Simulation summary

- KLuBr4 (P2/c): r²SCAN V/N 36.7 Å3/atom
- YBiO₄ (C2/c): r2SCAN+rVV10 volumetric mass density 7.67 g/cc, atomisation energy per atom 5.32 eV atom⁻¹
- KAs4O6Cl (P6/mmm): vdW-DF3-opt2 total magnetic moment per atom 0.00 μB per atom
- orthorhombic KCdF3 (Pnma): G0W0 from r2SCAN smallest direct quasiparticle gap from G0W0 on top of r2SCAN 7.21 eV, difference between the direct and fundamental band gaps (G0W0 from r2SCAN) 0.00 eV
- NaBaSrPt (P3m1): r²SCAN V/N 43.1 Å3/atom
- Pr₂YPt₂ (R3̄): r²SCAN volumetric mass density 9.67 g/cc, E_hull (compound itself excluded from the hull) 5 meV/atom, Fermi-level density of states 0.82 per eV per atom
- BaMgH₄ (Cmcm): rev-vdW-DF2 volumetric mass density 3.44 g/cc, E_hull (compound itself excluded from the hull) 6 meV/atom
- hexagonal WC(112̄0) (P6̄m2): r2SCAN+rVV10 surface formation energy 4.45 J/m² [experiment: WC (P-6m2): mean surface energy 2.8 J/m²]
- Lu2Ru (I4/mcm), (100) surface: PBE WF 2.38 eV
- Zr on nitride planes Al·Al·Al·Al·Al·Al·Al·Ga on GaN at +0.5% strain: our DFT code (LDA) (remark: planes in order from the GaN) sheet carrier density 24.9 10¹²/cm², ⟨ΦB⟩ 1.41 eV, buckling of the flattest nitride plane 0.54 angstrom, depth of the two-dimensional electron system (2DES) 11.3 angstrom, subband spacing 0.299 eV
- BaHo₃Ir₃ (P4/nmm): r²SCAN heat of formation -0.78 eV atom⁻¹
- InAs with 47% GaAs, doped with 10^19.3 cm⁻³ Zn, grown at 500 °C with anion share 0.2: our DFT code (r2SCAN) log10 p (cm^-3) 19.30, log10 of the compensating charge density in e/cm³ 13.9, dopant supersaturation -0.0799 eV
- HfO2: polar orthorhombic HfO2 with 1 N added and 3 O removed, in charge state −1, structure 8e328f: our DFT code (PBEsol) E − E_initial -0.26 eV
- 4H-SiC, doped with 10^19.5 cm⁻³ Al and 10^19 cm⁻³ N, grown at 1600 °C with anion share 1: our DFT code (r2SCAN) log10 p (cm^-3) 18.43, acceptor ionization energy 0.160 eV, log₁₀(solubility/cm⁻³) 20.10, dopant supersaturation -0.275 eV
- KBa₂Pt (P3m1): r2SCAN+rVV10 V/N 52.6 Å3/atom
- Zr₂Ni (Cmcm): r²SCAN V/N 18.9 Å3/atom [experiment: Zr2Ni (I4/mcm): volume 18.47 Å³/atom (diffraction)]
- CoNiAl₂ (Fm3̄m): r²SCAN heat of formation -0.61 eV atom⁻¹
- NaLaTi₂O₆ (Pmc2₁): r²SCAN volumetric mass density 5.06 g/cc, E_hull (compound itself excluded from the hull) -23 meV/atom, atomisation energy per atom 6.48 eV atom⁻¹
- B(CH3)2Cl precursor at a process temperature of 150 °C: our DFT code (PBE-D3) reaction energy on the oxide surface -0.37 eV, log10 selectivity towards oxide -3.22, log10 hole-coating exposure (Pa·s) 1.46, log₁₀ of the coated fraction of the slower-reacting surface -2.39
- Li₇BiO₂ (Fd3̄m): r²SCAN heat of formation -1.29 eV atom⁻¹
- HfN/HfO₂ (2.4 nm)/SiO₂ (0.7 nm) with 3 N in the oxygen plane: PBE work per unit area to separate the interface into two free surfaces 7.95 J/m²
- Zr₂WTc(1 1 0) (Fm3̄m): r2SCAN+rVV10 surface formation energy 2.46 J/m²
- LuIrGa(2 1 0) (Pnma): learned potential, on a structure that it relaxed and DFT didn't E_ads(C) (MLIP relaxation and energy) 2.89 eV, E_ads(O) (MLIP relaxation and energy) -1.03 eV, carbon adsorption energy minus oxygen adsorption energy with structures relaxed and evaluated by a machine-learning potential 3.92 eV
- DyRu₃B₂(101̄0) (P6/mmm): RPBE DFT-RPBE N₂ dissociation barrier starting from the gas-phase molecule 0.51 eV, ΔE‡(N₂* dissociation, RPBE) 1.68 eV, N₂ dissociation TS energy (RPBE) 0.51 eV, RPBE molecular adsorption energy of N₂ -1.17 eV, E_ads(dissociated N₂, adjacent fragments, RPBE) -1.03 eV
- H|Ge1Si2|CN at +2% strain with 11.5×10¹² electrons per cm²: Quantum ESPRESSO (PBE, charged gate) Stark contribution to the band-gap shift 74 meV, gate bias 1.66 V, gate-stack CET 1.74 nm
- CsZnCl₃ (P6₃/mmc): r2SCAN+rVV10 EST (hole) 0.78 eV, hole polaron level above the VBM 2.69 eV
- CsCl-type RuSi(1 0 0): r²SCAN WF 4.67 eV
- Ga PKA in GaP (ε = −1%): PBEsol with the dimer method energy barrier for return 0.404 eV
- LaH3 (Fm-3m), (111) surface, another cut: r2SCAN+rVV10 surface formation energy 1.21 J/m²
- crystal of CuGaSe₂ grown at anion share 1, copper share 0.75 and a temperature of 950 °C, with lithium doping of 10^18.8 per cm³: HSE (33% exact exchange) defect energies with mass action (remark: a lower limit) log₁₀(solubility/cm⁻³) 21.50
- TaReSi₃ (P4/nmm): r²SCAN heat of formation -0.30 eV atom⁻¹
- CuAu-ordered CuInTe2 (P-4m2): r2SCAN+rVV10 heat of formation -0.33 eV atom⁻¹ [experiment: CuInTe2 (I-42d): formation enthalpy -107.1 kJ/mol, or -0.2775 eV/atom]